Computed values

compound	symmetry	case	functional	remark	result	measured
ordered Ba$_{0.5}$Sr$_{0.5}$ZrO$_{3}$	Amm2	(001) biaxial strain, ε = +1%	MACE-MPA-0 (machine-learned potential)	-	E(ε) − E(0) 2.584 meV/atom; average of the two in-plane principal stresses (tension taken as positive) 2.695 GPa	-
WIr	Pm$\bar{3}$m	using the WAg cell parameters	LAK	-	N(E) within ~0.2 eV of E$_{F}$ 1.693 states/eV per atom; mean magnitude of the group velocity on the Fermi surface 4.496 10⁵ m/s	-
MgCNi$_{3}$	Pm$\bar{3}$m	under uniaxial strain of +1.6% in the [001] direction, other dimensions fixed	MACE-MPA-0 (machine-learned potential)	-	E(ε) − E(0) 2.589 meV/atom; uniaxial stress σ (positive in tension) 4.546 GPa	-
ordered Ga$_{0.125}$Al$_{0.875}$	Cmmm	ε_[010] = -3%, uniaxial	DFT-PBEsol	doubtful: the k-mesh, or the interpolation on it, may be too coarse	E(ε) − E(0) 4.728 meV/atom; uniaxial stress σ (positive in tension) -3.723 GPa	-
BaPtSi$_{3}$	I4mm	ε_[001] = -0.5%, uniaxial	PET-MAD-S 1.6 (machine-learned potential)	-	cell volume per atom 20 Å^3/atom	-
NbW2CN2	P-6m2	-	DFT-PBEsol	-	N(E) within ~0.2 eV of E$_{F}$ 0.288 states/eV per atom	-
ordered ZnTe$_{0.25}$Se$_{0.75}$	P$\bar{4}$3m	-	Stillinger-Weber (force field)	-	cell volume per atom 24 Å^3/atom	-
magnesium silicon nitride	R3m	-	PBE+D3	-	lowest optical phonon frequency at Γ (imaginary shown as negative) 189.8 cm^-1	-
CaAl$_{2}$SnO$_{6}$	R$\bar{3}$	at p = 3 GPa	DFT-PBEsol	-	crystal density 4.234 g/cm3; ⟨d$_{NN}$⟩ 1.941 angstrom; average distance from the Al site to its 3 nearest neighbors 1.875 angstrom	-
ordered Hg$_{0.25}$Zn$_{0.75}$Te	P3m1	-	PET-OMat-S+D3(BJ) (machine-learned potential)	-	bulk modulus B 45 GPa	-
Ga$_{2}$AlAs$_{3}$	I$\bar{4}$m2	(001) biaxial strain, ε = +1%	HSE06@PBE	-	computed direct band gap 1.155 eV	-
gallium antimonide	I$\bar{4}$m2	-	SCAN	-	computed bandgap energy 0.0 eV	GaSb (sphalerite, F-43m): band gap 0.72 eV (at Γ)
PbCdSnTe$_{3}$	Cm	ε_[100] = +4.5%, uniaxial	PET-OMat-S (machine-learned potential)	-	E(ε) − E(0) 3.434 meV/atom; uniaxial stress σ (positive in tension) 0.758 GPa	-
nickel	Fm$\bar{3}$m	-	DFT-PBE	-	N(E) within ~0.2 eV of E$_{F}$ 1.633 states/eV per atom; mean magnitude of the group velocity on the Fermi surface 2.878 10⁵ m/s; spin polarization near the Fermi level -78.87 %; largest local spin magnetic moment μ$_{spin}$ 0.632 Bohr magnetons; G$_{Hill}$ 93.58 GPa; Young's modulus E in the Hill approximation 241.9 GPa	ordered moment 0.6 μB (for Ni, reduced to saturation at 0 K), shear modulus 76 GPa (fcc), Young's modulus 214 GPa (293 K)
ordered Ge$_{1.5}$Si$_{1.5}$N$_{4}$	Pm	ε_[100] = -0.75%, uniaxial	DFT-PBEsol	-	cell volume per atom 11 Å^3/atom	-
TaMo$_{3}$S$_{5}$Se$_{3}$	P3m1	(0001) in-plane biaxial strain of +3%, no out-of-plane cell relaxation	rev-vdW-DF2	doubtful	largest local spin magnetic moment μ$_{spin}$ 0.200 Bohr magnetons	-